DFT results

PBE+D3(BJ) run on delafossite AgAlO₂ (space group R3̄m) finished: V/N = 11.1 A^3/atom; vs experimental value: AgAlO2 (P63/mmc): volume 11.09 Å³/atom (diffraction)
GFN1-xTB (tight binding) run on WMo2S6 (space group P3m1) (remark: doubtful: it relaxed to a cell whose proportions differ from the given one's by over 8%) finished: V/N = 17.3 A^3/atom
PET-OMAD-S (machine-learned potential) run on PdAuAgCd (space group R3̄m), pressurized to 5 GPa finished: V/N = 16.1 A^3/atom
PBE run on TiSiO₄ (space group C2), ε_biax = +0.5% in the (001) plane finished: V/N = 21.2 A^3/atom